DFT results

Within PBE+U, monoclinic ScBi4Mn3O12 in C2 is found to have a formation energy per atom of -2.05 eV per atom.

Within PBEsol, chalcopyrite NaPN2 (-2.4% biaxial (001) strain at constant perpendicular cell length) is found to have an average nearest-neighbour interatomic distance of 1.803 Å, a shortest bond length from P to its first coordination sphere of 1.629 Å and a longest P–neighbour distance in the first coordination sphere of 1.629 Å.

Within PBEsol, PdIr in R-3m (-1.2% biaxial strain in the (0001) plane) is found to have a theoretical energy band gap of 0.00 eV.

rhombohedral Y4Se3 in R-3m was studied in PBE, where its DOS within ~0.2 eV of E_F equals 0.554 states/eV per atom.

tetragonal AlGaP2 in P-4m2 (uniaxial [110] strain of -1.5%) was studied in PBEsol, where its V/N equals 20.2 Å³ per atom.

NiCuIn2 in P2/m was studied in PBEsol, where its D_calc equals 8.426 g/cm³, its average nearest-neighbour interatomic distance equals 2.601 Å, its length of lattice vector a equals 5.301 Å, its b-axis length equals 4.383 Å, its lattice parameter c equals 8.956 Å and its β (conventional cell) equals 90.91 deg.

Within PBEsol, cubic perovskite KMnF3 in Pm-3m (no spin) is found to have an energy difference ΔE with respect to the ferromagnetically initialised state of 2474 meV per Mn atom.

orthorhombic SnS in Cmce was studied in GW (G₀W₀@PBE), where its theoretical energy band gap equals 0.93 eV. In the lab, SnS (orthorhombic, Pnma) shows a band gap of 1.08 eV (single crystal, 300 K, indirect, optical absorption).

hexagonal TiAl in P-6m2 (biaxially strained by -1.6% in the (11-20) plane) was studied in PBE (remark: without LO-TO splitting), where its highest optical phonon frequency at Γ equals 350 cm^-1.

Within PBE, orthorhombic Pb3HfSn2O9 in Cmmm (remark: doubtful) is found to have a harmonic average of the effective mass of holes over crystal directions of 1.852 mₑ.

Within PBEsol, monoclinic PtNi3SiGe3 in Pm is found to have a V/N of 13.6 Å³ per atom.

orthorhombic Al3Ga3N4As2 in Amm2 (pressure: 5 GPa) was studied in PBEsol, where its V/N equals 14.0 Å³ per atom.

trigonal V2SSe2 in P-3m1 (pressure: 0.5 GPa) was studied in PBE+D3(BJ), where its DOS within ~0.2 eV of E_F equals 0.634 states/eV per atom, its spin polarization around the Fermi energy equals 92.04 % and its largest on-site spin moment equals 1.872 Bohr magnetons.

Within HSEsol, GeSi5C5Sn in Cm is found to have a theoretical energy band gap of 0.36 eV.

Within PBEsol, orthorhombic GaAl3N4 in Pmm2 is found to have a theoretical minimum direct energy gap of 2.504 eV. In experiments on Al0.75Ga0.25N (alloy, wurtzite, P63mc), the band gap is 5.25 eV (film, 300 K, deep-UV photoluminescence).

Within LDA, NiCu in P-6m2 is found to have a V/N of 10.4 Å³ per atom.

Within LDA, BaPd2P2 in P4/mmm (at 0.5 GPa) is found to have a V/N of 19.2 Å³ per atom.

L12 TaIr3 in Pm-3m was studied in r2SCAN, where its formation energy per atom equals -0.75 eV per atom.

Within PET-MAD-S 1.6 (machine-learned potential), TaMo6 in Fmmm (+1% uniaxial strain along [010]) is found to have a V/N of 16.1 Å³ per atom.

orthorhombic VNbO4 in Cmmm (uniaxial [100] strain of -1.2%) was studied in SevenNet-0 (machine-learned potential), where its strain energy equals 1.826 meV atom⁻¹ and its applied uniaxial stress (σ > 0 for tension) equals -4.176 GPa.

VMoGe4 in Pmc21 was studied in PBE, where its DOS within ~0.4 eV of E_F equals 0.455 states/eV per atom.

Within r2SCAN, defect chalcopyrite CdGa2Se4 in I-4 (-0.75% biaxial strain in the (110) plane) is found to have a lattice parameter c of 10.73 Å, a D_calc of 5.210 g/cm³, an average nearest-neighbour interatomic distance of 2.451 Å, a shortest bond length from Cd to its first coordination sphere of 2.651 Å, a longest Cd–neighbour distance in the first coordination sphere of 2.658 Å and an ε_zz (z normal to the (110) plane) of 0.538 %. Experimentally, unstrained CdGa2Se4 (defect chalcopyrite, I-4) has a = 5.743, c = 10.73 Å (298 K) and a density of 5.32 g/cm³.

tetragonal Y2CuGa8 in P4/mmm was studied in PBE, where its DOS within ~0.4 eV of E_F equals 0.386 states/eV per atom.

Within PBEsol, tetragonal La2Sb in I4/mmm (biaxially strained by +1.6% in the (001) plane) is found to have a length of lattice vector a of 4.646 Å, a lattice parameter c of 17.83 Å, a D_calc of 6.897 g/cm³, an average nearest-neighbour interatomic distance of 3.285 Å, a shortest bond length from Sb to its first coordination sphere of 3.285 Å and a longest Sb–neighbour distance in the first coordination sphere of 3.379 Å. In the lab, unstrained La2Sb (I4/mmm) shows a = 4.626, c = 18.06 Å (powder, 298 K, X-ray diffraction) and a density of 6.87 g/cm³ (298 K, X-ray density).